Simulation summary

We ran r2SCAN+D3(BJ) on the magnesium zinc oxide MgZn3O4 [P-43m, no. 215] and found that its computed minimum vertical band gap is 1.826 eV. Measurements on Mg0.25Zn0.75O (alloy, wurtzite, P63mc) find a band gap of 3.8 eV (film, 300 K, optical absorption). When TiMo2Si2C5 [R3m, no. 160] is calculated with r²SCAN, the D(E) averaged from about 0.2 eV below to about 0.2 eV above EF is 0.405 states/eV per atom.